Crystal & Space group & System & Theory & Volume per atom [Å³/atom] & lab value \\
\hline
AgNbSe2 & P-6m2, no. 187 & - & r²SCAN+rVV10 & 21.5 & - \\
CsTl(BF4)2 & I-4m2, no. 119 & - & DFT-PBE & 17.6 & - \\
Cs3As7 & P21/m & no spin & r²SCAN+rVV10 & 37.3 & Cs3As7 (Pbca): volume 36.98 Å³/atom (diffraction) \\
Fe2VO5 & Cmc2_1, no. 36 & - & r²SCAN+U & 11.2 & - \\
EuPd2P2 & I4/mmm, no. 139 & - & DFT-r2SCAN & 17.1 & - \\
NaHgTlBi & Pmmm, no. 47 & - & DFT-r2SCAN & 27.4 & - \\
CrTcF6 & I4/mmm, no. 139 & - & r²SCAN+U & 16.1 & - \\
VMnB8 & P2/m & - & DFT-r2SCAN & 7.4 & - \\
MgZr2Hg3 & P4/mmm, no. 123 & - & DFT-r2SCAN & 20.8 & - \\
Y2SeS2 & Fddd, no. 70 & - & DFT-r2SCAN & 27.1 & - \\
YbCuP & I41md & - & DFT-r2SCAN & 17.6 & - \\
Si2P2S & Cc, no. 9 & - & HSEsol & 19.4 & - \\
Rb3VO3Se & R3c, no. 161 & - & r²SCAN+rVV10 & 24.6 & - \\
ScTiN2 & Fd-3m, no. 227 & - & DFT-r2SCAN & 10.3 & - \\
Ba2CeTaO6 & C2/m, no. 12 & - & DFT-r2SCAN & 16.0 & - \\
Si3P5H7 & P1, no. 1 & - & DFT-r2SCAN & 18.6 & - \\
InTaF6 & Fm-3m & - & DFT-HSE06 & 26.7 & - \\
Ca2Ni3Zn14 & R-3m, no. 166 & - & DFT-r2SCAN & 14.9 & - \\
TlCo2PtO6 & P312, no. 149 & - & DFT-r2SCAN & 14.4 & - \\
HfTiNi6 & P4/mmm & - & DFT-r2SCAN & 12.0 & - \\
Ba2CrTaO6 & Fm-3m, no. 225 & - & DFT-r2SCAN & 13.1 & - \\
NbPtIn & F-43m, no. 216 & - & DFT-r2SCAN & 20.2 & - \\
Sr3CaSn2 & P4_2/mcm, no. 132 & - & DFT-r2SCAN & 41.0 & - \\
Pr3Co11B4 & P6/mmm, no. 191 & - & DFT-PBE & 12.4 & volume 12.41 Å³/atom (diffraction) \\
CsTlMnCl6 & F-43m, no. 216 & - & PBE+U & 31.5 & - \\
MgAu2 & Cmmm, no. 65 & - & DFT-r2SCAN & 17.4 & - \\
Rb2TlGaTe4 & C2/c, no. 15 & - & DFT-r2SCAN & 40.6 & - \\
KAu2 & Fd-3m, no. 227 & - & DFT-PBE & 23.3 & KAu2 (P63/mmc): volume 22.34 Å³/atom (diffraction) \\
NaNi2SbO6 & R3, no. 146 & - & r²SCAN+U & 10.6 & - \\
TlCl2 & I4/mcm, no. 140 & - & r²SCAN+rVV10 & 30.4 & - \\
TcMnP & Pnma & - & DFT-r2SCAN & 13.9 & - \\
KNiCl3 & Pm-3m & - & r²SCAN+U & 22.5 & KNiCl3 (P63cm): volume 23.80 Å³/atom (diffraction) \\